First-principles data

orthorhombic In2Mo3O12 was studied in an independent-particle absorption spectrum (r²SCAN, shifted to HSE06's gap), where its calculated offset of the absorption edge above E_g equals 0.08 eV, its birefringence (λ = 589 nm) equals 0.009 and its optical constant n at 589 nm equals 1.85.

Within an independent-particle absorption spectrum (r²SCAN, shifted to HSE06's gap), Sr3Al2O6 (I4/mmm, No. 139) (gap: HSE06, wavelength: 589, thickness: 500) is found to have a calculated offset of the absorption edge above E_g of 0.98 eV, an optical constant n at 589 nm of 1.82 and a birefringence (λ = 589 nm) of 0.026. As measured, Sr3Al2O6 (Pa-3) has a refractive index of 1.728 (powder, at 589 nm, grain immersion).

Within an independent-particle absorption spectrum (r²SCAN, shifted to r²SCAN+rVV10's gap), In5Se5Cl (P2_1/m, No. 11) is found to have a calculated offset of the absorption edge above E_g of 0.33 eV.